Experimentally, Hg2SO4 (P2/c) has a volume of 16.59 Å³/atom (295 K, diffraction). MACE-MPA-0+D3(BJ) (machine-learned potential) gives Hg2SO4 in P2/c a cell volume per atom of 17 Å3/atom. r2SCAN+D3(BJ) gives NbPt2SSe5 in P3m1 (at 3 GPa) a cell volume per atom of 20 Å3/atom.